Computed values

orthorhombic SnPbSeTe (space group Amm2) by DFT-HSE06 => calculated minimum direct band gap 0.751 eV
orthorhombic CO<sub>2</sub> (space group Pnma), at 1 GPa by rVV10 => V/N 13.0 Å^3/atom [lab value: CO2 (Pa-3) at ambient pressure: volume = 14.82 Å³/atom (150 K, diffraction)]